Calculated properties

Within PBEsol, Mg3ZnCd (space group Imm2) (at 2 GPa) is found to have a density of states within about 0.2 eV of the Fermi level of 0.296 states/eV per atom.
hexagonal nickel germanide (space group #191) was studied in PBEsol, where its volume equals 14 Å³/atom. Experiment gives NiGe (Pnma) a volume of 13.40 Å³/atom (diffraction).
tetragonal Cu₂LuLaO₂Se₂ (space group #99) was studied in r2SCAN+D3(BJ)-ATM, where its static dielectric constant equals 20.
Within r2SCAN+D3(BJ), tetragonal SnCa₄As (space group #123) is found to have a calculated band gap of 0.0 eV.
orthorhombic Mo₃HfC₄ (space group #65) was studied in r2SCAN, where its calculated band gap equals 0.0 eV.
Within PBEsol, tetragonal ZnSc₂Zr₃ (space group #123) (remark: without LO-TO splitting) is found to have a highest zone-center phonon of 190 cm-1.
Within revTPSS, rock-salt indium phosphide (-2.25% uniaxial strain along [111], other dimensions held) is found to have a calculated band gap of 0.0 eV. Experiment gives unstrained InP (F-43m) a band gap of 1.3 eV (300 K).
trigonal In₆PN₄Sb (space group #156) was studied in MS1, where its formation energy equals 0.2 eV/atom.
Within PBEsol, tetragonal Ru₂TaSi (space group #123) is found to have a volume of 14 Å³/atom.
tetragonal Sc₂SiSe (space group #123) was studied in PBEsol, where its resistivity at 300 K equals 18 μΩ cm.
Within PBEsol, tetragonal RhCo₅Nb₂ (space group #139) is found to have a bulk modulus of 264 GPa.
Within HSE06+BSE, trigonal Al₃PAs₂ (space group #156) (at 1.5 GPa) is found to have a refractive index at 589 nm with excitons of 3.243.